{"formula": "CrFeRh2", "sg": "I4/mmm", "xc": "SevenNet-0 (machine-learned potential)", "bulk modulus K [GPa]": 185}
{"formula": "ReAg", "sg": "Pm-3m", "xc": "GGA-PBE", "remark": "doubtful: the cell is unstable against strain in DFT", "single-crystal elastic constant C11 [GPa]": 140.8, "single-crystal elastic constant C12 [GPa]": 259.1, "single-crystal elastic constant C44 [GPa]": 181.4}
{"formula": "Sn2CGe", "sg": "Pmn2_1", "xc": "DFT-LDA", "formation energy from the elements [eV per atom]": 0.5}
{"formula": "ordered GeS0.6Te0.4", "sg": "I4/mmm", "xc": "PET-OMat-S (machine-learned potential)", "mean atomic volume [Å3/atom]": 23}
{"formula": "monoclinic magnesium tungstate", "case": "ε_biax = -0.8% in the (100) plane", "xc": "PBE0@PBE", "calculated minimum direct band gap [eV]": 5.962, "experiment": "MgWO4 (P2/c): optical gap 4.17 eV (at an unstated temperature, by ultraviolet–visible spectroscopy, on a sample made by solid-state reaction)"}
{"formula": "ordered VSe0.5S0.5", "sg": "Pmmn", "case": "ε_biax = -0.8% in the (010) plane", "xc": "PET-OMAD-S (machine-learned potential)", "mean atomic volume [Å3/atom]": 14}
{"formula": "Ti3Pb2S2", "sg": "R-3m", "xc": "GGA-PBE", "average DOS within approximately ±0.2 eV of the Fermi level [states/eV per atom]": 0.798}
{"formula": "silver cobalt oxide", "sg": "R-3m", "xc": "revPBE", "remark": "doubtful: the cell is unstable against strain in DFT", "single-crystal elastic constant C11 [GPa]": 272.1, "single-crystal elastic constant C12 [GPa]": 101.8, "single-crystal elastic constant C13 [GPa]": 68.71, "single-crystal elastic constant C33 [GPa]": 118.9, "single-crystal elastic constant C44 [GPa]": -9.75}
{"formula": "In2Al4NSb5", "sg": "P3m1", "xc": "DFT-LDA", "average DOS within approximately ±0.4 eV of the Fermi level [states/eV per atom]": 0.144}
{"formula": "indium(III) oxide", "sg": "Fdd2", "xc": "GGA-PBE", "shear modulus (VRH average) [GPa]": 48.19, "E_Hill [GPa]": 127.4, "VRH Poisson's ratio": 0.322, "aggregate compressional wave velocity VP [km s⁻¹]": 5.043, "polycrystalline shear wave velocity [km s⁻¹]": 2.585, "Debye temperature (elastic) [K]": 368.7, "experiment": "In2O3 (phase not stated): Young's modulus 160.03 GPa (film, 298 K, crystallised by plasma bombardment at -800 V bias, on glass, 30 nm indentation depth, nanoindentation)"}
{"formula": "Hf2CrN3", "sg": "P-3m1", "case": "ε_biax = +4.5% in the (0001) plane", "xc": "GGA-PBE", "total magnetic moment per atom [Bohr magnetons per atom]": 0.3}
{"formula": "TiCu", "sg": "P-6m2", "xc": "BLYP", "average DOS within approximately ±0.2 eV of the Fermi level [states/eV per atom]": 1.201, "mean Fermi speed [10⁵ m/s]": 2.663}
{"formula": "ordered In0.75Ga0.25N", "sg": "Pm", "case": "ε_biax = +2% in the (001) plane", "xc": "GGA-PBE", "maximum distance from Ga to its first-shell neighbors [Å]": 2.085, "(001) out-of-plane strain [%]": -1.549}
{"formula": "β-Ga2O3", "sg": "C2/m", "case": "+3% uniaxial strain along [100]", "xc": "GGA-PBEsol", "maximum distance from Ga to its first-shell neighbors [Å]": 2.069, "average strain perpendicular to the loading direction [%]": -0.891}
{"formula": "willemite-II silicon nitride", "sg": "I-43d", "case": "+1% uniaxial deformation along [111]", "xc": "GGA-PBEsol", "lowest zone-center optical phonon frequency (negative if imaginary) [cm⁻¹]": 272.0}
{"formula": "Ge5O6", "sg": "P21/c", "xc": "rev-vdW-DF2", "electron effective mass m* [mₑ]": 0.51}
{"formula": "PbSi3C2Ge2", "sg": "P3m1", "case": "at a pressure of 6 GPa", "xc": "rSCAN", "average DOS within approximately ±0.2 eV of the Fermi level [states/eV per atom]": 0.173}
{"formula": "cubic ruthenium tetroxide", "case": "at a pressure of 1 GPa", "xc": "r²SCAN+rVV10", "electron effective mass m* [mₑ]": 2.06}
{"formula": "wurtzite gallium arsenide", "sg": "P6_3mc", "xc": "Tersoff (force field)", "mean atomic volume [Å3/atom]": 23, "experiment": "GaAs (F-43m): volume 22.59 Å³/atom (diffraction)"}
{"formula": "ScVAs2", "sg": "R-3m", "case": "ε_biax = +1.6% in the (0001) plane", "xc": "GGA-PBE", "total magnetic moment per atom [Bohr magnetons per atom]": 0.4}
{"formula": "WMo2VS8", "sg": "P-6m2", "xc": "PBE+D3(BJ)", "formation energy from the elements [eV per atom]": -1.0}
{"formula": "In2GaSc3S9", "case": "sheet", "xc": "GGA-PBEsol", "remark": "doubtful", "E_vac − E_VBM [eV]": 7.1}
{"formula": "ordered Na0.5Li0.5BiO3", "sg": "R3", "case": "in the unit cell of NaLiNb2O6", "xc": "r²SCAN", "calculated bandgap [eV]": 1.1}
{"formula": "wurtzite GaN", "sg": "P63mc", "xc": "MACE-MPA-0+D3(BJ) (machine-learned potential)", "mean atomic volume [Å3/atom]": 11, "experiment": "volume 11.52 Å³/atom (diffraction)"}